Simulation summary

- Ba2H3NO6 (space group P-62m): PBE+D3 computed lowest direct bandgap 2.514 eV
- AlB2N3 (space group Fmm2): LDA computed lowest direct bandgap 3.507 eV
- luzonite-type In3GaAs4 (space group P-43m): r²SCAN+rVV10 computed lowest direct bandgap 0.384 eV [experiment: In3GaAs4 (alloy, F-43m): band gap 0.57 eV (13 K, photoluminescence)]
- InGaAl2O6 (space group R3), -3.6% biaxial strain in the (10-10) plane: GW (G0W0 from PBE) computed lowest direct bandgap 5.587 eV
- LaScAl2O6 (space group P-3m1), on the lattice of LaYAl2O6: HSE06 computed lowest direct bandgap 5.136 eV
- Ca2LaNbO6 (space group Pmm2): PBEsol computed lowest direct bandgap 2.655 eV
- W2Mo2S7Se (space group Pm): r²SCAN0 computed lowest direct bandgap 2.768 eV
- sodium yttrium fluoride (space group R-3m): PBEsol computed lowest direct bandgap 6.774 eV
- cobalt blue (CoAl2O4), -3.6% uniaxial strain along [110], other dimensions held: LDA computed lowest direct bandgap 0.444 eV [experiment: CoAl2O4 (Fd-3m): band gap 3.9 eV (powder, nanostructure, diffuse reflectance)]
- BST50 (space group P4/mmm), -1.2% uniaxial strain along [100]: TASK computed lowest direct bandgap 2.653 eV [experiment: BaSrTi2O6 (alloy, Pm-3m): smallest direct gap 3.96 eV (film, optical transmittance)]
- SnSiO4 (space group Cmmm): LDA computed lowest direct bandgap 1.976 eV
- Hf3ZrSe8 (space group Amm2): HSE06@PBE computed lowest direct bandgap 1.084 eV
- cesium lead iodide (space group Pm-3m): PBEsol+D3(BJ) computed lowest direct bandgap 0.999 eV
- SnPtS4, sheet: PW91 computed lowest direct bandgap 1.791 eV
- Pb2ZrSnS6 (space group Cm): PBEsol computed lowest direct bandgap 1.458 eV
- titanium orthosilicate (space group Cmmm), +1.5% uniaxial strain along [001]: PBE computed lowest direct bandgap 1.026 eV
- BaCdAs2O7 (space group P-1), +3% biaxial strain in the (001) plane: HSE06@PBE computed lowest direct bandgap 4.334 eV
- Rb3NbO8 (space group I-42m), -1% biaxial strain in the (100) plane: optB88-vdW computed lowest direct bandgap 3.026 eV
- BaPbZr2O6 (space group Pmm2), -3% biaxial strain in the (001) plane: GW (G0W0 from PBE) computed lowest direct bandgap 5.096 eV
- YLuO3 (space group P3m1), on the lattice of LaLuO3: GW (G0W0 from PBE) (remark: doubtful) computed lowest direct bandgap 4.969 eV
- Pb2GaSbO6 (space group P4/mmm): HSE06@PBE computed lowest direct bandgap 1.923 eV
- wurtzite AlAs (space group P63mc), -3% biaxial strain in the (0001) plane: PBE0 computed lowest direct bandgap 3.599 eV [experiment: unstrained AlAs (F-43m): smallest direct gap 3.13 eV]
- InGaAl2N4 (space group Cm), +1% biaxial strain in the (001) plane: HSE06@PBE computed lowest direct bandgap 2.888 eV
- GaAl2B3N6 (space group Cm), +1.5% uniaxial strain along [100]: HSE06@PBE computed lowest direct bandgap 5.517 eV